How well do first-principles methods describe TlSe-type TlS?

Lattice constant a
- calculated, PBE+D3: 7.771 Å
- calculated, LAK: 8.089 Å
- calculated, LDA: 7.582 Å
- calculated, revTPSS: 7.773 Å
- calculated, AM05: 7.823 Å
- calculated, r²SCAN-L: 7.882 Å
- calculated, rVV10: 7.878 Å
- calculated, PBE: 7.999 Å
- calculated, r2SCAN: 7.874 Å
- calculated, HSE06: 7.936 Å
- calculated, PBEsol: 7.711 Å
- calculated, rev-vdW-DF2: 7.8 Å
- calculated, PBE0: 7.934 Å
- calculated, RPBE: 8.294 Å
- experiment: 7.79 Å (powder X-ray diffraction at room temperature)
- experiment: 7.787 Å (synthetic)
- experiment: 7.77 Å (TlSe type, normal conditions)
- experiment: 7.81 Å (B37)

Density
- calculated, optB86b-vdW: 7.54 g/cm³
- calculated, r²SCAN+rVV10: 7.61 g/cm³
- calculated, HSEsol: 7.7 g/cm³
- calculated, LDA: 8.11 g/cm³
- calculated, r2SCAN: 7.34 g/cm³
- experiment: 7.62 g/cm³ (tetragonal)
- experiment: 7.61 g/cm³ (tetragonal)

Volume
- calculated, r²SCAN+D4: 27.27 Å³/atom
- calculated, PBE: 28.02 Å³/atom
- calculated, HSE06: 27.13 Å³/atom
- calculated, HSE06+D3: 24.94 Å³/atom
- calculated, revPBE: 29.77 Å³/atom
- calculated, HSEsol: 25.48 Å³/atom
- calculated, PBE+D3: 25.95 Å³/atom
- calculated, PBEsol: 25.29 Å³/atom
- calculated, revPBE+D3: 25.7 Å³/atom
- calculated, optB88-vdW: 26.81 Å³/atom
- calculated, PBE0: 27.1 Å³/atom
- calculated, r²SCAN+D3: 25.98 Å³/atom
- calculated, LDA: 24.2 Å³/atom
- calculated, r2SCAN: 26.75 Å³/atom
- experiment: 25.76 Å³/atom (diffraction)

Bulk modulus
- calculated, LDA: 37.23 GPa
- calculated, r²SCAN+rVV10: 34 GPa
- experiment: 29 GPa (TlSe type (TlS I), polycrystal, 298 K, high-pressure X-ray diffraction)

Lattice constant c
- calculated, HSEsol: 6.792 Å
- calculated, r2SCAN: 6.9 Å
- calculated, rev-vdW-DF2: 6.909 Å
- calculated, BLYP: 7.172 Å
- calculated, AM05: 6.845 Å
- calculated, r²SCAN+D4: 6.953 Å
- calculated, revTPSS: 6.858 Å
- calculated, RPBE: 7.101 Å
- calculated, PBE0: 6.889 Å
- calculated, PBE: 6.971 Å
- calculated, MS2: 6.847 Å
- calculated, LDA: 6.736 Å
- calculated, HSE06: 6.892 Å
- calculated, PBEsol: 6.812 Å
- experiment: 6.79 Å (tetragonal)
- experiment: 6.807 Å (synthetic)

Band gap
- calculated, PBE: 0.62 eV
- calculated, r²SCAN0: 2.28 eV
- calculated, r2SCAN: 0.83 eV
- calculated, HLE17, on the r²SCAN+rVV10 structure: 0.88 eV
- calculated, GLLB-SC, on the r²SCAN+rVV10 structure: 1.01 eV
- calculated, rSCAN: 0.31 eV
- calculated, G0W0@HSE06, on the r²SCAN+rVV10 structure: 1.51 eV
- calculated, PBEsol: 0.25 eV
- calculated, BEEF-vdW: 0.80 eV
- calculated, HSE06, corrected for spin-orbit coupling: 1.40 eV
- calculated, PBE0: 2.17 eV
- calculated, mBJ: 1.16 eV
- calculated, HSE06: 1.07 eV
- calculated, LDA: 0.46 eV
- experiment: 0.9 eV

Formation energy
- calculated, HSE06: -0.257 eV/atom
- calculated, RPBE: -0.189 eV/atom
- calculated, revPBE+D3: -0.271 eV/atom
- calculated, r2SCAN: -0.327 eV/atom
- calculated, PBE0: -0.277 eV/atom
- calculated, LDA: -0.274 eV/atom
- calculated, r²SCANh: -0.337 eV/atom
- calculated, BEEF-vdW: -0.23 eV/atom
- calculated, r²SCAN-L: -0.335 eV/atom
- calculated, r²SCAN+rVV10, corrected for spin-orbit coupling: -0.283 eV/atom
- calculated, vdW-DF-cx: -0.241 eV/atom
- calculated, PBEsol: -0.214 eV/atom
- calculated, LAK: -0.325 eV/atom
- calculated, HSE06, corrected for spin-orbit coupling: -0.211 eV/atom
- experiment: -52.72 kJ/mol, or -0.2732 eV/atom (formation enthalpy, 298 K)

Electron mass
- calculated, r²SCAN+rVV10: 0.33 m_e
- experiment: 0.07 m_e (tetragonal)